Calculated properties

When Pb2SSe in R-3m, no. 166 (starting from the R-3m structure) is calculated with PBEsol, the calculated smallest direct gap is 0.315 eV. As measured, PbS0.5Se0.5 (alloy, Fm-3m) has a band gap of 0.33 eV (300 K).
When NaLiAs2F12 in R-3m, no. 166 (pressure: 6 GPa) is calculated with HSE06@PBE, the calculated smallest direct gap is 7.615 eV.
When H in Cmmm (+1.5% shear strain between [010] and [100]) is calculated with HSE06@PBE, the calculated smallest direct gap is 10.35 eV. Measurements on unstrained H2 (solid, P63/mmc) find an optical gap of 11.1 eV (solid hydrogen, absorption edge, approximate).
We ran GLLB-SC on SiGeO4 in Cmmm, no. 65 (-2.25% equibiaxial strain in (001), other strain components zero) and found that its calculated smallest direct gap is 6.051 eV.
We ran PBE on K2RbScCl6 in Fm-3m, no. 225 and found that its calculated smallest direct gap is 4.097 eV.
We ran PBE on Sn2ZnS2Se in P3m1, no. 156 and found that its calculated smallest direct gap is 1.738 eV.
When HgMg3S2Se2 in P3m1 (-2% biaxial strain in the (11-20) plane) is calculated with PBEsol, the calculated smallest direct gap is 1.018 eV.
We ran HSE06 on o-HfO2 in Pca21, no. 29 ((001) biaxial strain, ε = +0.75%) and found that its calculated smallest direct gap is 6.237 eV. Measurements on unstrained HfO2 (monoclinic, P21/c) find a smallest direct gap of 5.61 eV (powder, 300 K, diffuse reflectance).
When Cd3Be3SSe5 in P3m1 (-3% biaxial strain in the (0001) plane) is calculated with PBEsol+D3, the calculated smallest direct gap is 0.627 eV.
When wurtzite GaAs in P63mc, no. 186 is calculated with GW (G0W0 from PBE), the calculated smallest direct gap is 0.976 eV. Experiment gives GaAs (cubic, F-43m) a band gap of 1.42 eV (direct).
When Cd5Hg2SeTe6 in Imm2, no. 44 (+3% equibiaxial strain in (001), other strain components zero) is calculated with r2SCAN, the calculated smallest direct gap is 0.422 eV.
We ran GW (G0W0 from PBEsol) on Sc2O2S in P63/mmc, no. 194 and found that its calculated smallest direct gap is 4.174 eV.
We ran PBE on hexagonal La2O2S ((0001) biaxial strain, ε = +1.5%) and found that its calculated smallest direct gap is 3.277 eV.
We ran HSE06@PBE on LiCd5O3F5 in R3m, no. 160 and found that its calculated smallest direct gap is 2.298 eV.
We ran HSE06 on AgCu2Br3 in I-4m2, no. 119 and found that its calculated smallest direct gap is 2.008 eV.
We ran PBE on Zn2SeTe in P-4m2, no. 115 and found that its calculated smallest direct gap is 0.813 eV. Experiment gives ZnSe0.5Te0.5 (alloy, F-43m) a band gap of 2.3 eV.
When CdZnSSe in P3m1 is calculated with HSE06@PBE, the calculated smallest direct gap is 1.526 eV. When Cd0.5Zn0.5S0.5Se0.5 (wurtzite, P63mc) is measured, the band gap is 2.43 eV (film, 300 K, optical transmission).
We ran LDA on LaLuIn2O6 in R32, no. 155 and found that its calculated smallest direct gap is 2.717 eV.
We ran HSE06 on AlBN2 in R3m, no. 160 and found that its calculated smallest direct gap is 5.296 eV.
We ran PBE on La2ScAlO6 in P4/mmm, no. 123 (pressure: 2 GPa) and found that its calculated smallest direct gap is 3.026 eV.
We ran rev-vdW-DF2 on BiAlO3 in P4mm, no. 99 and found that its calculated smallest direct gap is 2.491 eV.
We ran PBEsol on Cd3ZnS4 in P3m1, no. 156 (lattice fixed to that of Cd3ZnSe4) and found that its calculated smallest direct gap is 0.856 eV.
We ran GLLB-SC on Cu2AlGaO4 in P-3m1, no. 164 ((10-10) biaxial strain, ε = -2.4%) and found that its calculated smallest direct gap is 3.564 eV.
When MgHfO3 in Pm-3m, no. 221 is calculated with GW (G0W0 from PBE), the calculated smallest direct gap is 2.190 eV.